Simulation summary

r2SCAN meta-GGA gives Cd4Zn2S3Se3 in P3m1 a lowest ω_opt(Γ) (< 0 if imaginary) of 23.56 1/cm.
DFT (PBEsol) gives HfZrZnIn in I4/mmm (P = 5 GPa) an atomic volume of 18 Å3/atom.
DFT (PBEsol) predicts that Au3Ag in P-6m2 has a near-Fermi-level density of states (DOS, window half-width ≈ 0.2 eV) of 0.293 states/eV per atom, a ⟨v_F⟩ of 12.40 10⁵ m/s, a directionally averaged bare plasma frequency of 8.479 eV, an in-plane Drude plasma frequency of 8.870 eV, an unscreened plasma frequency along c of 7.639 eV and a ρ_0λ averaged over transport directions of 8.714 10⁻¹⁶ Ω m².
HSE06 hybrid DFT predicts that CaYIr4 in F-43m has an atomic volume of 18 Å3/atom.
revTPSS predicts that Cu3TaS4 in P-43m has an atomic volume of 19 Å3/atom.
DD-RSH-CAM gives BaMgAsH in P3m1 a computed minimum vertical band gap of 3.010 eV.
DFT (PBEsol) predicts that Ca3NbVO8 in Cm (remark: doubtful: the cell and its end members may not have kept one structure) has an alloy formation enthalpy from the C2/m parent compounds Ca3V2O8 and Ca3Nb2O8 of 11.49 meV per atom.
WC gives half-Heusler MgAgSb a near-Fermi-level density of states (DOS, window half-width ≈ 0.2 eV) of 0.166 states/eV per atom and a ⟨v_F⟩ of 7.156 10⁵ m/s.
DFT-LDA gives NbAu3 in P4/mmm a near-Fermi-level density of states (DOS, window half-width ≈ 0.2 eV) of 0.574 states/eV per atom and a ⟨v_F⟩ of 5.945 10⁵ m/s.
PET-OMat-S+D3(BJ) (machine-learned potential) predicts that CdI2-type HfS2 has a Tr(κ_L)/3 at 300 K of 10.80 W m-1 K-1, a 300 K lattice thermal conductivity (LTC) transverse to the c axis of 14.88 W m-1 K-1, a c-axis phonon thermal conductivity κ_ph at T = 300 K of 2.631 W m-1 K-1 and an average lattice thermal conductivity of the isotopically pure crystal at 300 K of 10.87 W m-1 K-1.
DFT (PBEsol) predicts that Zn2HgSTe2 in Imm2 has a lowest ω_opt(Γ) (< 0 if imaginary) of 28.96 1/cm.
r2SCAN meta-GGA predicts that Mg2Bi2S4IBr in Cm has a mean Br–neighbor distance (2 nearest neighbors) of 2.630 Å and a mean I–neighbor distance (2 nearest neighbors) of 2.883 Å.
Experiment gives unstrained TaPd3 (I4/mmm) a volume of 15.01 Å³/atom (diffraction). r2SCAN meta-GGA gives D022 TaPd3 (+2.4% [100] uniaxial strain) an atomic volume of 15 Å3/atom.
rVV10 gives PbMgSe2 in R3m an atomic volume of 30 Å3/atom.
DFT (PBEsol) gives Be2CdHgSe4 in I-4 an atomic volume of 22 Å3/atom.
DFT (PBEsol) gives RbMgAuSe2 in P2/c (remark: doubtful: it relaxed to a cell whose proportions differ from the given one's by over 8%) a lowest ω_opt(Γ) (< 0 if imaginary) of 27.99 1/cm, an orientationally averaged electronic relative permittivity ε_r,∞ of 5.433 and a polarization-averaged long-wavelength refractive index of 2.331.
HSE06 hybrid DFT gives FrMnBr2Cl in Cmcm (remark: not the ground state) a highest Γ-point phonon frequency of the simulation cell of 258.4 1/cm, a max. atomic spin moment m_s of 4.601 μB and an alloy formation enthalpy from the P63/mmc parent compounds FrMnCl3 and FrMnBr3 of 1.299 meV per atom.
DFT (PBEsol) gives ordered Sn0.5Si0.5O2 in C2221 a bulk modulus K of 11 GPa.
r2SCAN meta-GGA predicts that Cd2Hg2ZnS5 in R3m ((0001) in-plane biaxial strain of -0.75%) has an E_strain of 0.820 meV per atom and an average in-plane stress (tensile positive) of -0.718 GPa.
r²SCAN+D3(BJ) predicts that KSnFI2 in P21/m has an atomic volume of 32 Å3/atom.
PET-OMat-S (machine-learned potential) predicts that Pt3Cu2 in R-3m has a ΔE_f of -0.1 eV per atom.
DFT-LDA gives PbSiAs2 in I-42d an atomic volume of 23 Å3/atom.
In the lab, Al2S3 (P61) shows a band gap of 4.1 eV. DD-RSH-CAM predicts that Al2S3 in C2/m has a computed minimum vertical band gap of 4.167 eV.
PET-OMat-S (machine-learned potential) predicts that Sc4InGaN2 in P-6m2 has an elastic stiffness constant C44 of 60.66 GPa, a Hill-averaged Poisson ratio of 0.219, a longitudinal wave speed c_L in a polycrystal of 6.093 km s⁻¹, an isotropic aggregate V_S of 3.653 km s⁻¹ and a Debye temperature from elastic constants of 471.0 K.
HSEsol gives VRuCoPt in P-1 a computed electronic band gap of 0.0 eV.
GW (G0W0 from r²SCAN) predicts that Ag2Ga2TeSe3 in C2 has a computed electronic band gap of 1.4 eV.
HSE06 hybrid DFT gives SnSi4C in Imm2 an atomic volume of 18 Å3/atom.
DFT (PBEsol) gives NaPtPS4 in I4/mcm (P = 1.5 GPa) a lowest ω_opt(Γ) (< 0 if imaginary) of 56.09 1/cm, an orientationally averaged electronic relative permittivity ε_r,∞ of 6.127 and a polarization-averaged long-wavelength refractive index of 2.475.
DFT-LDA predicts that Ca4SbTe2Cl in I4/mmm has a directionally averaged hole effective mass (harmonic mean) of 0.448 m_0.
DFT (PBEsol) gives Ta3Mo2 in R-3m (remark: without LO-TO splitting) an ω_max(Γ) of 236 1/cm.
DD-r²SCANH predicts that ordered Hf0.5Zr0.5O2 in I-4m2 (P = 10 GPa) has a computed minimum vertical band gap of 7.045 eV.
r2SCAN meta-GGA predicts that Cu2Ga2Se3Te in C2 (+1.2% shear strain between [100] and [010]) has an E_strain of 0.438 meV per atom and a shearing stress of 0.506 GPa.